Simulation summary

At the Stillinger-Weber (force field) level, ordered ZnSe₀.₅Te₀.₅ (P3m1, No. 156) shows a shear modulus (Hill average) of 32.73 GPa, a Young's modulus (Hill average) of 86.17 GPa, an elastic constant C11 of 132.4 GPa, an elastic constant C12 of 63.31 GPa, an elastic constant C13 of 49.15 GPa and an elastic constant C33 of 118.8 GPa.

According to GFN1-xTB (tight binding), InN has a shear modulus (Hill average) of 28.56 GPa, a Young's modulus (Hill average) of 76.23 GPa, an elastic constant C11 of 118.8 GPa, an elastic constant C12 of 57.00 GPa, an elastic constant C13 of 52.36 GPa and an elastic constant C33 of 131.1 GPa. Experiment gives InN (P63mc) a C12 of 104 GPa (wurtzite, 300 K). Experiment gives InN (P63mc) a C11 of 225 GPa (film, grazing-incidence inelastic x-ray scattering), a C13 of 108 GPa (film, grazing-incidence inelastic x-ray scattering) and a C33 of 265 GPa (film, grazing-incidence inelastic x-ray scattering).